DFT results

| Formula | Space group | Theory | Volume [A^3/atom] | experimental value |
|---|---|---|---|---|
| AlNbTi₂C₂ | P6₃/mmc, No. 194 | PBEsol | 12.8 | - |
| Al₃CaNOF₁₂ | R3m, No. 160 | r²SCAN+rVV10 | 14.7 | - |
| La₄O₂NTe₂F | C222, No. 21 | r²SCAN | 22.9 | - |
| HgIn2O4 | Fd-3m | r²SCAN+rVV10 | 14.1 | - |
| Ga₅CuHf₂ | P4/mmm, No. 123 | r²SCAN | 16.1 | - |
| LiSi₃B₆ | Cmce, No. 64 | r²SCAN | 11.0 | - |
| silver tantalate (AgTaO₃) | R3̄c, No. 167 | r²SCANh | 12.1 | AgTaO3 (R3c): volume 12.10 Å³/atom (diffraction) |
| GaSCl | Pmn21 | HSE06+D3 | 23.2 | - |
| PbSn2O6 | P321 | r²SCAN | 12.6 | - |
| CuYSi | P6₃/mmc, No. 194 | r²SCAN | 18.6 | volume 18.49 Å³/atom (diffraction) |
| Al₂Li₁₅N₂ | P3m1, No. 156 | PBEsol | 18.1 | - |
| Mg3Zn5O8 | Pmn21 | HSE06 | 12.0 | - |
| AlLa₃O₆ | Cmc2₁, No. 36 | HSE06 | 15.5 | - |
| CaAl₃NO₂F₁₂ | Cmcm, No. 63 | r²SCAN+rVV10 | 14.1 | - |
| Ge₃SbO₈ | Immm, No. 71 | r²SCAN | 10.4 | - |
| yttrium orthoborate (YBO₃) | R3̄c, No. 167 | r²SCAN | 11.9 | YBO3 (Cmcm): volume 10.89 Å³/atom (diffraction) |
| Al₃Li₂KAsP₃ | Imm2, No. 44 | r²SCAN+rVV10 | 20.0 | - |
| Cd₂CuTlSb₂Se₂S₄ | I4̄, No. 82 | r²SCAN | 26.4 | - |
| disodium selenate (Na₂SeO₄) | Cmcm, No. 63 | HSE06 | 14.0 | Na2SeO4 (Fddd): volume 13.94 Å³/atom (diffraction) |
| PbInTeI | R3m | r²SCAN+rVV10 | 37.0 | - |
| MgLi₂Se₂ | P3̄m1, No. 164 | r²SCAN+rVV10 | 18.5 | - |
| ordered In₀.₅Ga₀.₅Se | R3m, No. 160 | r²SCAN | 28.1 | - |
| VTi₂ScB₈ | Fmmm, No. 69 | r²SCAN | 8.6 | - |
| AlPd₄Zn₁₄LiO₂₀ | P4̄2m, No. 111 | r²SCAN | 11.8 | - |
| magnesite (magnesium carbonate) | R3̄c, No. 167 | r²SCAN | 9.3 | volume 9.29 Å³/atom (diffraction) |
| TiZr₂N₄ | Fd3̄m, No. 227 | r²SCAN | 12.8 | - |
| NbFePbCaO₆ | R3, No. 146 | r²SCAN+U | 12.4 | - |
| AcLaO₂Te | I4mm, No. 107 | r²SCAN+rVV10 | 23.2 | - |
| Ga₂CuAsSe₂ | I4̄m2, No. 119 | r²SCAN | 22.1 | - |
| RhSbSe | P2₁3, No. 198 | r²SCAN | 20.1 | - |
| VTi₂C₃ | P6₃/mmc, No. 194 | PBEsol | 9.5 | - |
| AlAgRb₂Sb₂ | Ibam, No. 72 | r²SCAN+rVV10 | 31.3 | - |